Calculated properties

According to r2SCAN+D3(BJ), Sn₂MgO₃ (Pmn2₁) has a cell length a of 3.324 Å, a lattice constant b of 4.714 Å, a lattice constant c of 14.14 Å, a crystal density of 4.642 g/cm³ and a mean nearest-neighbour distance of 1.989 Å.

At the r²SCAN level, La2Cu2PbSn (P-6m2) (+1.6% biaxial strain in the (0001) plane) shows a cell length a of 4.677 Å, a lattice constant c of 8.207 Å, a crystal density of 7.806 g/cm³, a mean nearest-neighbour distance of 2.928 Å, a minimum distance from Pb to its nearest neighbors of 2.700 Å and a maximum distance from Pb to its first-shell neighbors of 2.700 Å.

According to r²SCAN, Sc₃Co₂Al₄ (P6̄) (ferromagnetic (0001) planes stacked antiferromagnetically) has a cell length a of 7.270 Å, a lattice constant c of 3.239 Å, a crystal density of 4.040 g/cm³ and a mean nearest-neighbour distance of 2.552 Å.

At the r²SCAN level, NbPd₂ (Immm) (external pressure of 12 GPa) shows a cell length a of 2.773 Å, a lattice constant b of 3.877 Å, a lattice constant c of 8.265 Å, a crystal density of 11.43 g/cm³, a mean nearest-neighbour distance of 2.752 Å and a minimum distance from Nb to its nearest neighbors of 2.753 Å.

Experiment gives Sc3InN (Pm-3m) at ambient pressure a = 4.448 Å (diffraction). According to r²SCAN, antiperovskite Sc₃InN (Pm3̄m) (external pressure of 6 GPa) has a cell length a of 4.392 Å, a crystal density of 5.168 g/cm³, a mean nearest-neighbour distance of 2.378 Å, a minimum distance from Sc to its nearest neighbors of 2.196 Å, a maximum distance from Sc to its first-shell neighbors of 2.196 Å and a ΔV/V of -4.704 %.

At the r²SCAN level, CuGa2Te4 (Fmm2) shows a cell length a of 8.153 Å, a lattice constant b of 8.153 Å, a lattice constant c of 12.39 Å, a crystal density of 5.753 g/cm³ and a mean nearest-neighbour distance of 2.592 Å.

According to HSE, Pb₂ZrO₂Se₂ (I4/mmm) ([110] axis strained uniaxially by +3%) has a cell length a of 4.246 Å, a lattice constant c of 16.11 Å, a crystal density of 7.958 g/cm³, a mean nearest-neighbour distance of 2.558 Å, a minimum distance from Pb to its nearest neighbors of 3.011 Å and a maximum distance from Pb to its first-shell neighbors of 3.146 Å.

At the r²SCAN level, SrCoPdO₆ (P3̄1m) ([0001] axis strained uniaxially by +1%) shows a cell length a of 4.986 Å, a lattice constant c of 10.98 Å, a crystal density of 4.904 g/cm³, a mean nearest-neighbour distance of 1.962 Å, a minimum distance from Co to its nearest neighbors of 1.844 Å and a maximum distance from Co to its first-shell neighbors of 1.844 Å.

According to r2SCAN+rVV10, CrF₆ (R3̄) has a cell length a of 4.691 Å, a lattice constant c of 12.88 Å, a crystal density of 3.370 g/cm³, a mean nearest-neighbour distance of 1.739 Å, a minimum distance from Cr to its nearest neighbors of 1.739 Å and a maximum distance from Cr to its first-shell neighbors of 1.739 Å.

In the lab, unstrained CdCN2 (R-3m) shows a = 3.532, c = 14.555 Å (diffraction). According to HSE, CdCN2 (R-3m) (-2.4% biaxial strain in the (0001) plane) has a cell length a of 3.492 Å, a lattice constant c of 14.74 Å, a crystal density of 4.880 g/cm³, a mean nearest-neighbour distance of 1.509 Å, a minimum distance from N to its nearest neighbors of 1.224 Å and a maximum distance from N to its first-shell neighbors of 1.224 Å.

At the HSE level, MgCdZn₄O₆ (P3) (ε_biax = -1.5% in the (0001) plane) shows a cell length a of 5.668 Å, a lattice constant c of 5.371 Å, a crystal density of 5.493 g/cm³, a mean nearest-neighbour distance of 1.979 Å, a minimum distance from O to its nearest neighbors of 1.932 Å and a maximum distance from O to its first-shell neighbors of 2.222 Å.

At the r²SCAN level, Au₆InSb (Pmm2) ([100] axis strained uniaxially by +3%) shows a cell length a of 5.103 Å, a lattice constant b of 5.923 Å, a lattice constant c of 5.047 Å, a crystal density of 15.44 g/cm³, a mean nearest-neighbour distance of 2.883 Å and a minimum distance from Sb to its nearest neighbors of 2.865 Å.

In experiments on unstrained MnN (I4/mmm), a = 2.994, c = 4.175 Å (synchrotron powder X-ray diffraction). According to GGA-PBEsol, MnN (I4/mmm) (+1% biaxial strain in the (001) plane) has a cell length a of 2.933 Å, a lattice constant c of 4.024 Å, a crystal density of 6.616 g/cm³, a mean nearest-neighbour distance of 2.012 Å, a minimum distance from N to its nearest neighbors of 2.012 Å and a maximum distance from N to its first-shell neighbors of 2.074 Å.

In the lab, CsPbBr3 (perovskite, Pnma) shows a = 5.874 Å (on the paper's own axes). In the lab, unstrained CsPbBr3 (orthorhombic, Pnma) shows a density of 4.86 g/cm³. According to r²SCAN, orthorhombic CsPbBr₃ (ε_biax = -1% in the (010) plane) has a cell length a of 9.752 Å, a lattice constant b of 4.650 Å, a lattice constant c of 16.77 Å, a crystal density of 5.064 g/cm³, a mean nearest-neighbour distance of 3.113 Å and a minimum distance from Pb to its nearest neighbors of 2.862 Å.

According to r²SCAN, V5Ru4Co (P4/mmm) (-0.75% biaxial strain in the (001) plane) has a cell length a of 2.971 Å, a lattice constant c of 14.89 Å, a crystal density of 9.066 g/cm³, a mean nearest-neighbour distance of 2.558 Å, a minimum distance from Co to its nearest neighbors of 2.518 Å and a maximum distance from Co to its first-shell neighbors of 2.971 Å.

At the r2SCAN+rVV10 level, CrPd₂O₆ (C2/m) (FM ordering) shows a cell length a of 12.23 Å, a lattice constant b of 2.988 Å, a lattice constant c of 5.509 Å, a crystal density of 5.979 g/cm³, a mean nearest-neighbour distance of 1.965 Å and an angle between the a and c axes of the conventional cell of 95.44 degrees.

At the r²SCAN level, Ti₃W₃Al₂C₄ (P3m1) ([0001] axis strained uniaxially by -0.8%) shows a cell length a of 3.013 Å, a lattice constant c of 18.56 Å, a crystal density of 9.074 g/cm³, a mean nearest-neighbour distance of 2.224 Å, a minimum distance from W to its nearest neighbors of 2.105 Å and a maximum distance from W to its first-shell neighbors of 2.125 Å.

As measured, CaCu2Sn2 (C2/m) has a = 10.943, b = 4.222, c = 4.834 Å (diffraction, on the paper's own axes). According to r²SCAN, CaCu2Sn2 (C2/m) has a cell length a of 10.92 Å, a lattice constant b of 4.223 Å, a lattice constant c of 4.807 Å, a crystal density of 6.359 g/cm³, a mean nearest-neighbour distance of 2.669 Å and an angle between the a and c axes of the conventional cell of 107.6 degrees.

As measured, CO2 (solid, Pa-3) at ambient pressure has a density of 1.56 g/cm³ (solid). According to HSE06+D3, CO₂ (Pbcn) (external pressure of 1.5 GPa) has a cell length a of 4.635 Å, a lattice constant b of 6.119 Å, a lattice constant c of 5.692 Å, a crystal density of 1.811 g/cm³, a mean nearest-neighbour distance of 1.161 Å and a minimum distance from O to its nearest neighbors of 1.161 Å.

At the r2SCAN+D3(BJ) level, MgAu₂F₁₂ (P4̄m2) (external pressure of 2 GPa) shows a cell length a of 5.828 Å, a lattice constant c of 6.231 Å, a crystal density of 5.069 g/cm³, a mean nearest-neighbour distance of 1.940 Å, a minimum distance from F to its nearest neighbors of 1.897 Å and a maximum distance from F to its first-shell neighbors of 1.928 Å.

At the r²SCAN level, Ca₆In₂O (Fm3̄m) shows a cell length a of 9.955 Å, a crystal density of 3.273 g/cm³ and a mean nearest-neighbour distance of 2.657 Å.

According to r²SCAN, Ga₆P₂AsSb₃ (P3m1) has a cell length a of 4.113 Å, a lattice constant c of 20.39 Å, a crystal density of 5.118 g/cm³ and a mean nearest-neighbour distance of 2.476 Å.

According to r2SCAN+rVV10, HfPtS₃Te (P3m1) ([0001] axis strained uniaxially by +1.5%) has a cell length a of 3.692 Å, a lattice constant c of 11.80 Å, a crystal density of 7.123 g/cm³, a mean nearest-neighbour distance of 2.531 Å, a minimum distance from Hf to its nearest neighbors of 2.545 Å and a maximum distance from Hf to its first-shell neighbors of 2.564 Å.

At the r2SCAN+D3(BJ) level, Pd5SnTe2 (I4/mmm) shows a cell length a of 4.013 Å, a lattice constant c of 19.50 Å, a crystal density of 9.586 g/cm³, a mean nearest-neighbour distance of 2.686 Å, a minimum distance from Sn to its nearest neighbors of 2.815 Å and a maximum distance from Sn to its first-shell neighbors of 2.837 Å.